DFT results

crystal  space group  case  theory  remark  result  experimental value
InCo<sub>2</sub>Nb<sub>2</sub>  P4/mbm, tetragonal  ε_[100] = -1.5%, uniaxial  r2SCAN  -  DOS near E<sub>F</sub> (about ±0.2 eV) 0.687 states/eV per atom; total energy per atom referenced to zero strain 2.061 meV atom⁻¹; σ<sub>uniaxial</sub> (tensile > 0) -2.737 GPa  -
FeMn<sub>2</sub>Si  P4/mmm, tetragonal  -  rMS-RPBEl  -  DOS near E<sub>F</sub> (about ±0.2 eV) 0.441 states/eV per atom; ⟨v<sub>F</sub>⟩ 2.521 10⁵ m/s; spin polarization around the Fermi energy -18.56 %; largest single-site spin moment (m<sub>max</sub>) 2.171 Bohr magnetons  -
Al<sub>5</sub>Ni<sub>4</sub>Co  P3m1, trigonal  -3.6% equibiaxial strain in (0001), other strain components zero  r2SCAN  -  DOS near E<sub>F</sub> (about ±0.2 eV) 0.560 states/eV per atom; spin polarization around the Fermi energy -21.24 %; largest single-site spin moment (m<sub>max</sub>) 1.428 Bohr magnetons  -
In<sub>4</sub>HgPd  Imma, orthorhombic  -  PET-MAD-S 1.6 (machine-learned potential)  -  v<sub>t</sub> (polycrystal) 1.434 km s⁻¹; Debye temperature Θ<sub>D</sub> from the average sound velocity 166.7 K  -
PbAg<sub>2</sub>SiO<sub>4</sub>  I-4, tetragonal  P = 16 GPa  PET-MAD-S 1.6 (machine-learned potential)  -  average volume per atom 12.6 Å³ per atom  -
IrNb<sub>4</sub>Ti<sub>5</sub>  P4/mmm, tetragonal  -  PBEsol  -  ΔE<sub>f</sub> -0.15 eV per atom  -
Mg3Y3AuSi2  P-62m  -  LDA  -  DOS near E<sub>F</sub> (about ±0.2 eV) 0.279 states/eV per atom  -
alpha-Mg<sub>2</sub>C<sub>3</sub>  -  P = 12 GPa  r2SCAN  -  harmonic average of the effective mass of holes over crystal directions 1.155 m_e; median of the optical transition energies 5.253 eV  -
Zn<sub>3</sub>Ir<sub>2</sub>Y  P6/mmm, hexagonal  -  HSE06  -  ΔE<sub>f</sub> -0.49 eV per atom  -
Nb<sub>2</sub>Ti<sub>4</sub>W<sub>2</sub>Ta  C2/m, monoclinic  -  HSE06  -  DOS near E<sub>F</sub> (about ±0.2 eV) 1.056 states/eV per atom  -
Al<sub>3</sub>Zr<sub>2</sub>  Cmcm, orthorhombic  -  optB86b-vdW  doubtful: it includes the strain energy of another functional's geometry  ΔE<sub>f</sub> -0.47 eV per atom  Al3Zr2 (orthorhombic Al3Zr2 type (oF40), Fdd2): formation enthalpy -298 kJ/mol (298 K, solution calorimetry in liquid Al)
TaPt4Ni4  I4/mmm  -  AM05  -  DOS near E<sub>F</sub> (about ±0.2 eV) 1.171 states/eV per atom; spin polarization around the Fermi energy -23.62 %; largest single-site spin moment (m<sub>max</sub>) 0.203 Bohr magnetons  -
BaSe2Mo2O11  Cmc21  +0.75% biaxial strain in the (010) plane  HSE06@PBE  -  calculated minimum direct band gap 4.288 eV  -
ordered Ga<sub>0.6</sub>Al<sub>0.4</sub>P<sub>0.8</sub>As<sub>0.2</sub>  R3m, rhombohedral  -  SevenNet-0 (machine-learned potential)  -  ΔE<sub>f</sub> -0.50 eV per atom  -
C6H8N2O3  C2/c  at 6 GPa  LDA  -  conduction-band effective mass 2.60 m_e  -
Al<sub>2</sub>Cd<sub>2</sub>Y  I4/mmm, tetragonal  -  PET-MAD-S 1.6 (machine-learned potential)  -  average volume per atom 21.7 Å³ per atom  -
Zn<sub>3</sub>Al<sub>3</sub>Si<sub>2</sub>TaO<sub>14</sub>  P321, trigonal  -  r2SCAN+rVV10  doubtful: it includes the strain energy of another functional's geometry  ΔE<sub>f</sub> -2.73 eV per atom  -
MgGeZnSe<sub>3</sub>  P3m1, trigonal  -  SevenNet-0 (machine-learned potential)  -  ΔE<sub>f</sub> -0.58 eV per atom  -
rocksalt YC  -  -  HISS+SOC  -  calculated energy gap 0.00 eV  -
AlCu<sub>3</sub>Pt  Imm2, orthorhombic  -  TM  doubtful: it includes the strain energy of another functional's geometry  ΔE<sub>f</sub> -0.32 eV per atom  -
PbFe<sub>5</sub>  P-3m1, trigonal  lattice parameters set to Fe<sub>5</sub>Ge values  BEEF-vdW  -  calculated energy gap 0.00 eV  -
MnNa<sub>2</sub>S<sub>2</sub>  Ibam, orthorhombic  -  r2SCAN  not the ground state  net magnetic moment μ 1.00 Bohr magnetons per atom  -
HfSiGe<sub>2</sub>  Amm2, orthorhombic  -  r2SCAN  -  ΔE<sub>f</sub> 0.32 eV per atom  -
GaPd<sub>6</sub>Ca<sub>2</sub>  C2/m, monoclinic  ε_[100] = +1%, uniaxial  r2SCAN  -  maximum first-shell bond length around palladium 3.213 Å; average lateral strain -0.338 %  -
UGeS  I4/mmm, tetragonal  -  PBEsol  -  v<sub>t</sub> (polycrystal) 2.746 km s⁻¹; Debye temperature Θ<sub>D</sub> from the average sound velocity 341.1 K  -
ordered Mg<sub>0.5</sub>Zn<sub>0.5</sub>NbPt<sub>2</sub>  R-3m, rhombohedral  -  r2SCAN  -  DOS near E<sub>F</sub> (about ±0.2 eV) 0.632 states/eV per atom  -
ilmenite-type ZnSiO<sub>3</sub>  R-3, rhombohedral  ε_[0001] = +2.4%, uniaxial  Hartree-Fock  -  calculated minimum direct band gap 15.29 eV  -
HgBeGe<sub>2</sub>P<sub>4</sub>  C2, monoclinic  -  HSE06  -  calculated energy gap 1.64 eV  -
GaPtMo  Cmmm, orthorhombic  ε_[100] = -1%, uniaxial  LDA  -  DOS near E<sub>F</sub> (about ±0.2 eV) 0.565 states/eV per atom  -
UIr2  Fd-3m  -  LDA  doubtful  wavenumber of the lowest-lying optical phonon at the Brillouin zone centre (negative if imaginary) -43.01 cm⁻¹  -
CoNi4  Immm  -  vdW-DF2  -  net magnetic moment μ 0.82 Bohr magnetons per atom  -
Cu<sub>3</sub>TlSe<sub>2</sub>  C2/m, monoclinic  biaxially strained by +1.5% in the (001) plane  r2SCAN  -  average volume per atom 19.9 Å³ per atom  -